When GeSc2Se2Te2 (space group No. 119) is calculated with DFT (r2SCAN), the calculated bandgap is 0.26 eV.

When ordered ZrIn1.5Al1.5 (space group No. 115) (under uniaxial strain of +3% in the [001] direction) is calculated with DFT (PBE), the calculated bandgap is 0.00 eV.

When Tl2Y2S3O (space group Pm) (-2% biaxial strain in the (001) plane) is calculated with HSE06@PBE, the calculated bandgap is 1.82 eV.

We ran DFT (r2SCAN) on In2AuCu2 (space group No. 156) (-1% (10-10) biaxial strain) and found that its calculated bandgap is 0.00 eV.

We ran r2SCAN+rVV10 on BaSrZr2O6 (space group Amm2) (+4.5% shear strain between [010] and [001]) and found that its calculated bandgap is 3.93 eV.

When Mo2P3F3 (space group Cmmm) (at 6 GPa) is calculated with DFT (r2SCAN), the calculated bandgap is 0.00 eV.

We ran r2SCAN+rVV10 on TiSi3C4 (space group R3m) and found that its calculated bandgap is 1.35 eV.

We ran DFT (PBEsol) on Al4Ag (space group No. 139) and found that its calculated bandgap is 0.00 eV.

When ilmenite-type lithium metatantalate (space group No. 148) (+1.8% [11-20]/[0001] shear strain) is calculated with DFT (PBE), the calculated bandgap is 4.51 eV. Experiment gives unstrained LiTaO3 (R3c) a band gap of 4.8 eV.

When titanium orthosilicate (TiSiO4) (space group No. 65) is calculated with DFT (PBEsol), the calculated bandgap is 1.08 eV.

We ran HSE06@PBE on a 2D form of bismuth triselenide (Bi2Se3) and found that its calculated bandgap is 1.43 eV.

We ran DFT (PBE) on ZrTi2N3 (space group P-3m1) (+1.5% uniaxial strain along [0001], other dimensions held) and found that its calculated bandgap is 0.00 eV.

When Cu2InAlTe4 (space group I-4) is calculated with PBE0, the calculated bandgap is 2.05 eV.

We ran DFT (PBEsol) on ordered In1.5Ga0.5O3 (space group No. 148) (R-3 configuration, 12% heteroatomic pairs) and found that its calculated bandgap is 1.30 eV.

When beta-quartz germanium oxide (at p = 12 GPa) is calculated with r2SCAN+D3(BJ), the calculated bandgap is 4.06 eV. Experiment gives GeO2 (rutile, P42/mnm) at ambient pressure a band gap of 4.68 eV (10 K, optical absorption).

When Ga3P2As (space group No. 44) (ε = +2.4% along [001], all other strain components zero) is calculated with HSE06@PBE, the calculated bandgap is 1.58 eV.

When Ni2FeCo (space group No. 47) is calculated with DFT (PBEsol) (remark: not the ground state), the calculated bandgap is 0.00 eV.

We ran DFT-LDA on PbBeAs2 (space group No. 160) and found that its calculated bandgap is 0.00 eV.

We ran HSE06@PBE on Rb3Cl2Br (space group P-6m2) and found that its calculated bandgap is 5.35 eV.

We ran HSE06@PBE on TlK2SbBr6 (space group No. 225) and found that its calculated bandgap is 1.15 eV.

When AlIn2N3 (space group No. 164) (at p = 8 GPa) is calculated with HSE06@PBE, the calculated bandgap is 2.46 eV.

We ran DFT (PBE) on Ba2LaIrO6 (space group R-3) (+1.2% biaxial strain in the (0001) plane) and found that its calculated bandgap is 0.00 eV.

When Zn2CdSe3 (space group No. 8) (Cm-ordered) is calculated with HSE06@PBE, the calculated bandgap is 1.66 eV.

When ordered In0.5Al0.5As (space group No. 156) (ε = +3.6% along [0001], all other strain components zero) is calculated with DFT (PBEsol) (remark: doubtful: the gap is so narrow that the bands may be crossed or inverted), the calculated bandgap is 0.07 eV.